Simulation summary

## TaVC(11-20) surface in No. 156, film 4.5 angstroms in thickness
PW91 results
density of states within about 0.2 eV of the Fermi level: 0.934 states/eV per atom

## chromium phosphide(11-20) surface in No. 194, film 9.1 angstroms in thickness
GGA-PBEsol results
remark: doubtful
density of states within about 0.2 eV of the Fermi level: 0.865 states/eV per atom

## Ti2GaSi, film, in (010) orientation,, ca. 10 Å thick, in the ordered crystal's own setting, outermost Ga sites occupied by Ge
DFT-LDA results
density of states within about 0.2 eV of the Fermi level: 0.895 states/eV per atom
spin polarisation near the Fermi level: -1.74 %
largest spin moment on one atom: 0.755 μB

## NiFe in R-3m
GGA-PBE results
density of states within about 0.2 eV of the Fermi level: 0.830 states/eV per atom
mean Fermi velocity: 3.697 10⁵ m/s
spin polarisation near the Fermi level: -56.49 %
largest spin moment on one atom: 2.512 μB
measured: NiFe (alloy, Fm-3m): ordered moment 2.6 μB (for Fe, neutron diffuse scattering)

## yttrium diboride, film, in (11-20) orientation,, approximately 10 Å thick, with Zr on the outermost Y sites
GGA-PBEsol results
density of states within about 0.2 eV of the Fermi level: 0.598 states/eV per atom

## Fe3CoPdNi(010) surface in No. 8, film 3.6 angstroms in thickness
r2SCAN meta-GGA results
density of states within about 0.2 eV of the Fermi level: 0.858 states/eV per atom
spin polarisation near the Fermi level: -71.63 %
largest spin moment on one atom: 3.176 μB

## Ta2VC3(010) surface in No. 71, film 10.9 angstroms in thickness
GGA-PBE results
density of states within about 0.2 eV of the Fermi level: 0.439 states/eV per atom

## Si3C in No. 160
GGA-PBEsol results
density of states within about 0.2 eV of the Fermi level: 0.223 states/eV per atom
mean Fermi velocity: 8.117 10⁵ m/s

## Zr2Ga(100) surface in No. 140, film 6.6 angstroms in thickness
GGA-PBEsol results
density of states within about 0.2 eV of the Fermi level: 1.263 states/eV per atom

## Zr3SnS8 in No. 164, isolated sheet, 1L
WC results
density of states within about 0.2 eV of the Fermi level: 0.069 states/eV per atom

## LiHg3, film, in (0001) orientation,, thickness ≈ 7 Å
r2SCAN meta-GGA results
remark: doubtful
density of states within about 0.2 eV of the Fermi level: 0.425 states/eV per atom

## beta′-CuZn
PBEsol+D3(BJ) results
density of states within about 0.2 eV of the Fermi level: 0.247 states/eV per atom
mean Fermi velocity: 13.72 10⁵ m/s

## TiIrSi2(001) surface in No. 11, film 6.0 angstroms in thickness
WC results
density of states within about 0.2 eV of the Fermi level: 0.837 states/eV per atom

## HfNbO4(001) surface in No. 14, film 5.3 angstroms in thickness
BLYP results
density of states within about 0.2 eV of the Fermi level: 0.432 states/eV per atom

## WGeSi(110) surface in No. 107, film 4.6 angstroms in thickness
GGA-PBEsol results
density of states within about 0.2 eV of the Fermi level: 0.890 states/eV per atom

## titanium monosilicide in No. 65
AM05 results
density of states within about 0.2 eV of the Fermi level: 0.564 states/eV per atom

## TaMo(010) surface in No. 65, film 14.0 angstroms in thickness
GGA-PBEsol results
density of states within about 0.2 eV of the Fermi level: 0.795 states/eV per atom

## Pd4Se(001) surface in No. 114, film 11.3 angstroms in thickness
r2SCAN meta-GGA results
density of states within about 0.2 eV of the Fermi level: 0.591 states/eV per atom

## TaMo4, film, in (0001) orientation,, approx. thickness: 14 Å, orientation: {111} (parent cubic basis)
DFT-LDA results
density of states within about 0.2 eV of the Fermi level: 0.730 states/eV per atom

## GdCuAs2(100) surface in No. 129, film 7.9 angstroms in thickness
GGA-PBE results
remark: doubtful
density of states within about 0.2 eV of the Fermi level: 0.286 states/eV per atom
spin polarisation near the Fermi level: -6.66 %

## EuIn2Bi2 in No. 164
GGA-PBEsol results
remark: doubtful
density of states within about 0.2 eV of the Fermi level: 0.533 states/eV per atom
spin polarisation near the Fermi level: 36.98 %

## B32 sodium thallide
WC results
density of states within about 0.2 eV of the Fermi level: 0.320 states/eV per atom
mean Fermi velocity: 7.034 10⁵ m/s

## germanium telluride(10-10) surface in No. 194, film 14.7 angstroms in thickness
GGA-PBE results
remark: doubtful
density of states within about 0.2 eV of the Fermi level: 0.177 states/eV per atom

## RhCuAl4 in No. 97
DFT-LDA results
remark: doubtful
density of states within about 0.2 eV of the Fermi level: 0.381 states/eV per atom

## W in Im-3m, (110) surface, 8.9 Å film
PW91 results
density of states within about 0.2 eV of the Fermi level: 0.702 states/eV per atom

## LaPt2GeSi(100) surface in No. 129, film 8.7 angstroms in thickness
GGA-PBEsol results
density of states within about 0.2 eV of the Fermi level: 0.377 states/eV per atom

## AgInSn in No. 38
PBE+D3 results
remark: doubtful
density of states within about 0.2 eV of the Fermi level: 0.356 states/eV per atom

## Co2NiSi6 in P-3m1, (11-20) surface, 3.8 Å film
GGA-PBEsol results
density of states within about 0.2 eV of the Fermi level: 0.488 states/eV per atom

## B2 AuMg(110) surface in No. 221, film 9.2 angstroms in thickness
LDA (VWN) results
density of states within about 0.2 eV of the Fermi level: 0.345 states/eV per atom

## CoCu2 in P-3m1, (0001) surface, 6.3 Å film
revPBE results
density of states within about 0.2 eV of the Fermi level: 1.115 states/eV per atom
spin polarisation near the Fermi level: -69.39 %
largest spin moment on one atom: 1.628 μB

## TiH2, (101) film, about 8 Å thick, with F for the outermost H
WC results
density of states within about 0.2 eV of the Fermi level: 0.558 states/eV per atom

## PdNiGe2 in No. 31
optB86b-vdW results
density of states within about 0.2 eV of the Fermi level: 0.263 states/eV per atom